Simulation summary

According to AM05, CaPbWO6 (No. 149) has an effective mass of electrons of 0.50 m0.
At the r2SCAN meta-GGA level, Ag2Si (Immm) shows a DOS within ~0.2 eV of E_F of 0.264 states/eV per atom and a Fermi velocity averaged over the Fermi surface of 9.562 10⁵ m/s.
At the SevenNet-0 (machine-learned potential) level, NaSrZnBi (No. 216) shows a lowest zone-centre optic mode frequency (negative when imaginary) of 48.22 1/cm.
In experiments on GaAs (F-43m), the volume is 22.59 Å³/atom (diffraction). At the r2SCAN meta-GGA level, GaAs (C2/m) shows a V/N of 23.1 Å3/atom.
At the DFT (PBEsol) level, In4BSb5 (No. 44) (+1% biaxial strain in (001), no Poisson relaxation) shows a DOS within ~0.2 eV of E_F of 0.063 states/eV per atom, an E_strain of 1.965 meV/atom and an average in-plane stress (tensile positive) of 1.017 GPa.
According to LDA+SOC, AlB2As3 (No. 119) has a calculated minimum direct energy gap of 0.535 eV.
According to AM05, WPt3Zn2 (No. 123) has an E_f of -0.46 eV per atom.
At the DFT (PBEsol) level, AgP3O6 (No. 10) shows an average first-shell bond length around the P site of 2.156 angstrom.
According to DFT (PBEsol), Zr3MoPt2Si3 (No. 38) has a compression modulus of 197 GPa.
At the r2SCAN meta-GGA level, BeCdHgZnS4 (No. 6) shows an E_f of -0.77 eV per atom.
According to r2SCAN meta-GGA, Ag4Li2InGa (No. 123) has a DOS within ~0.2 eV of E_F of 0.270 states/eV per atom.
At the DFT (PBEsol) level, Cu3NbSe3Te (No. 160) shows a hole effective mass (harmonic mean over directions) of 0.482 m0, a polycrystalline shear modulus in the Voigt-Reuss-Hill approximation of 25.57 GPa, an E_Hill of 63.29 GPa, a stiffness matrix element C11 of 69.71 GPa and a stiffness matrix element C12 of 20.46 GPa.
At the HISS level, D022 ZrAl3 shows a V/N of 17.4 Å3/atom.
At the r2SCAN meta-GGA level, Rb2SeCl4IBr (I4mm) shows a V/N of 32.0 Å3/atom.
According to r2SCAN meta-GGA, InMoO4F (No. 12) ([001] axis strained by +3%, remaining dimensions unchanged) has an avg. NN distance r_NN of 1.862 angstrom, a distance from fluorine to the closest atom in its first coordination shell of 2.111 angstrom and a longest F bond length in the first coordination shell of 2.124 angstrom.
According to HSE06 hybrid DFT, Li2In2S3Se (No. 5) has a ⟨d_NN⟩ (Li site, 4-fold coordination) of 2.473 angstrom.
At the PET-OMat-S (machine-learned potential) level, Co4Ti3Mn (Im-3m) shows an E_f of -0.35 eV per atom.
At the DFT (PBEsol) level, Sr2PtAuN (No. 123) shows a stiffness matrix element C33 of 298.1 GPa, a stiffness matrix element C44 of 27.20 GPa, an isotropically averaged Drude plasma energy of 4.462 eV, an in-plane Drude plasma frequency of 3.664 eV, a free-carrier plasma energy in the c direction of 5.734 eV and a direction-averaged ρλ of 16.61 10⁻¹⁶ Ω m².
According to HSE06 hybrid DFT, Cu2InAlSe4 (I-4) (+0.75% biaxial strain in the (001) plane) has a unit-cell parameter a of 5.777 angstrom, a lattice constant c of 11.28 angstrom, a density of 5.162 g/cc, an avg. NN distance r_NN of 2.448 angstrom, a distance from indium to the closest atom in its first coordination shell of 2.601 angstrom and a longest In bond length in the first coordination shell of 2.601 angstrom.
According to r2SCAN meta-GGA, RbLaSnBr6 (No. 149) (+2% biaxial strain in (11-20), no Poisson relaxation) (remark: without LO-TO splitting) has a highest Γ-point phonon frequency of 160 1/cm.
According to optB88-vdW, ThSi2-type YSi2 (I41/amd) (+3% biaxial strain in the (110) plane) has a lowest zone-centre optic mode frequency (negative when imaginary) of 78.77 1/cm.
According to HSE06 hybrid DFT, SrGaBS4 (No. 125) has a V/N of 22.8 Å3/atom.
According to PET-OMat-S (machine-learned potential), V2Pt3 (No. 139) has an E_f of -0.55 eV per atom.
According to r²SCAN50, NaLuSe2 (No. 166) has a calculated band gap of 5.17 eV.
According to PBEsol+SOC, PtTe2 (No. 164) (+1% [11-20] uniaxial strain) has a DOS within ~0.2 eV of E_F of 0.446 states/eV per atom and a Fermi velocity averaged over the Fermi surface of 5.022 10⁵ m/s.
As measured, AgGaSe2 (I-42d) has a formation enthalpy of -239.4 kJ/mol (298 K, EMF). According to LAK, chalcopyrite AgGaSe2 has an E_f of -0.60 eV per atom.
At the Stillinger-Weber (force field) level, Cd2Hg2SSe2Te (No. 38) (remark: without LO-TO splitting) shows a highest Γ-point phonon frequency of 333 1/cm.
In the lab, InSe (R3m) shows a band gap of 1.32 eV (rhombohedral, indirect). At the DD-r²SCANH level, γ-InSe (No. 160) shows a calculated band gap of 1.43 eV.
At the SevenNet-0+D3(BJ) (machine-learned potential) level, BiSbS3 (No. 31) shows a V/N of 23.3 Å3/atom.
According to GFN1-xTB (tight binding), InGa3P4 (No. 156) has a lowest zone-centre optic mode frequency (negative when imaginary) of 47.25 1/cm.
At the evGW@r²SCAN level, beta-SeO2 (Pmc21) (-1.6% biaxial strain in the (001) plane) shows a calculated band gap of 6.40 eV.
At the DFT-LDA level, CuAuSn (No. 129) shows a V/N of 18.5 Å3/atom.